Within DFT (PBEsol), ScGaAl2N4 in Pm is found to have a mean clamped-ion dielectric constant of 5.577 and a n∞ (orientational average) of 2.362.

Within DFT (PBE), MnP-type PtGe in Pnma is found to have a V/N of 16.9 Å³/atom. In the lab, it shows a volume of 16.14 Å³/atom (diffraction).